First-principles data

Calculations on PbZrBr6 [P312] with SevenNet-l3i5+D3(BJ) (machine-learned potential) yield a formation energy of -1.43 eV per atom.

Calculations on a two-dimensional crystal of InGaSe2 with DFT (PBE) yield a lattice constant a of 3.938 Å, a lattice constant b of 6.851 Å, a mean distance to the nearest neighbour of 2.532 Å and a height between the outermost atoms of 5.156 Å.

Calculations on SnSi4C5 [R3m] ((0001) biaxial strain, ε = +0.5%) with GFN1-xTB (tight binding) yield a volume of 11.8 Å³ per atom.

With TPSS, we obtain for InGaO3 [C2/m] (on the lattice of InAlO3) a theoretical smallest direct gap of 1.822 eV. As measured, unstrained InGaO3 (β-Ga2O3 type, C2/m) has a band gap of 3.3 eV (approximate).

Calculations on AgNiAsBr [R3m] (at a pressure of 1.5 GPa) with DFT (r2SCAN) yield a density of states within about 0.2 eV of the Fermi level of 0.653 states/eV per atom and a mean Fermi velocity of 3.261 10⁵ m/s.

Calculations on a sheet of HfZrO4 (+2% uniaxial strain in its plane, at right angles to a shortest lattice vector, other dimensions held) with DFT (PBEsol) yield an energy relative to the unstrained cell of 5.852 meV/atom and a uniaxial stress, positive in tension of 3.247 N/m.

Calculations on zinc-blende HgSe (lattice fixed to that of CdSe) with MACE-MPA-0 (machine-learned potential) yield a shear modulus (Hill average) of 11.62 GPa, a Young's modulus (Hill average) of 32.02 GPa, an elastic constant C11 of 50.99 GPa, an elastic constant C12 of 40.32 GPa and an elastic constant C44 of 19.43 GPa. Measurements on unstrained HgSe (F-43m) find a shear modulus of 14.8 GPa (isotropic average of measured elastic constants), a C11 of 69 GPa (0 K, 10 MHz ultrasonic pulse-echo) and a C12 of 43.1 GPa (single crystal, 298 K). Measurements on unstrained HgSe (cubic, F-43m) find a C44 of 22 GPa.

Calculations on BeCdZnS3 [P3m1] with DFT (PBE) yield a density of 3.912 g/cm³, a mean distance to the nearest neighbour of 2.263 Å, a lattice constant a of 3.810 Å, a lattice constant c of 9.555 Å and a mean distance from the Be site to its 4 nearest neighbours of 2.233 Å.

With DFT (PBEsol), we obtain for TaNb2C3 [Immm] (-0.75% uniaxial strain along [001]) a volume of 10.9 Å³ per atom.

With GFN1-xTB (tight binding), we obtain for B4N3P [Imm2] a lowest optical phonon at the zone centre (negative if imaginary) of -319.4 cm⁻¹.

With PBE+D3(BJ), we obtain for wurtzite BN (uniaxial strain ε = +1.5% along [0001]) a volume of 6.0 Å³ per atom. When unstrained BN (F-43m) is measured, the volume is 5.91 Å³/atom (diffraction).

With GW (G0W0 from PBEsol), we obtain for orthorhombic CaCl2 [Pnnm] ((100) biaxial strain, ε = +2%) a theoretical smallest direct gap of 8.210 eV. In experiments on unstrained CaCl2 (Pnnm), the band gap is 10.5 eV (single crystal, XPS and quantum yield).

With DFT (PBEsol), we obtain for Au3In4Sn2 [P-3m1] (P-3m1 order with 33% unlike pairs) a density of states within about 0.2 eV of the Fermi level of 0.345 states/eV per atom.

With DFT (PBE), we obtain for TiVW2N2 [C2221] (-1% biaxial strain in the (001) plane) a density of states within about 0.4 eV of the Fermi level of 0.453 states/eV per atom, an energy relative to the unstrained cell of 3.885 meV/atom and a mean in-plane stress, positive in tension of -5.433 GPa.

With DFT (PBEsol), we obtain for Ba2ZrTe4 [I4/mmm] ((001) biaxial strain, ε = -2.4%) a strain normal to the (001) plane of 1.589 %.

Calculations on alpha-BeCl2 [Ibam] (+3% uniaxial strain along [001]) with PBE0@PBE yield a theoretical smallest direct gap of 8.786 eV.

With DFT (LDA), we obtain for CaHfO2S [P4/mmm] (at 3 GPa) an elastic constant C33 of 259.5 GPa and an elastic constant C44 of 37.24 GPa.

With DFT (PBE), we obtain for zinc-blende BP [F-43m] a bulk modulus of 162 GPa. In the lab, BP (F-43m) shows a bulk modulus of 173 GPa.

Calculations on Cs2PtC2 [P-3m1] (ε_biax = -2.25% in the (10-10) plane, all other strains zero) with DFT (r2SCAN) yield an energy relative to the unstrained cell of 16.77 meV/atom and a mean in-plane stress, positive in tension of -4.272 GPa.

Calculations on Cd2TeSe [P-4m2] ((001) biaxial strain, ε = -3%) with DFT (PBE) yield a lowest optical phonon at the zone centre (negative if imaginary) of 35.82 cm⁻¹.

Calculations on CsCl-type PdIn (at a pressure of 3 GPa) with DFT (PBE) yield a density of states within about 0.2 eV of the Fermi level of 0.369 states/eV per atom and a mean Fermi velocity of 9.581 10⁵ m/s.

With hybrid DFT (HSE06), we obtain for Na3GaF6 [Fm-3m] (lattice fixed to that of Na3InF6) a theoretical smallest direct gap of 7.263 eV.

Calculations on ε-InSe [P-6m2] with optB88-vdW yield an energy relative to the C2/m structure of -8.98 meV/atom.

With MACE-MPA-0 (machine-learned potential), we obtain for ScGaO3 [R32] (R32 ordering, 12% unlike pairs) a shear modulus (Hill average) of 76.18 GPa, a Young's modulus (Hill average) of 200.3 GPa, a highest zone-centre vibration of the computed cell of 667.4 cm⁻¹, an energy relative to the R3c order of 7.225 meV/atom, a Poisson's ratio (Hill average) of 0.315 and a longitudinal speed of sound in a polycrystal of 7.569 km/s.